First-principles data

Within PET-MAD-S 1.6 (machine-learned potential), Al12P10SbAs (Amm2) is found to have an average volume per atom of 21 A^3/atom. trigonal LuF3 (P-3m1) was studied in PBEsol, where its average volume per atom equals 13 A^3/atom. orthorhombic Ni2Co2YB (C222) was studied in SevenNet-l3i5 (machine-learned potential), where its average volume per atom equals 12 A^3/atom. tetragonal Ag2In3MgSr2 (I4mm) was studied in PBEsol, where its average volume per atom equals 25 A^3/atom. monoclinic SnSSe (C2/m) was studied in MACE-MPA-0+D3(BJ) (machine-learned potential), where its average volume per atom equals 24 A^3/atom. Ba2ZrPbO6 (P4/mmm) was studied in r²SCAN, where its average volume per atom equals 15 A^3/atom. Within PBE, orthorhombic ordered Mg0.5Zn0.5O (Ama2) is found to have an average volume per atom of 13 A^3/atom. Within PBE, hexagonal WN (P63mc) is found to have an average volume per atom of 12 A^3/atom. Experimentally, WN (P-6m2) has a volume of 10.23 Å³/atom (diffraction).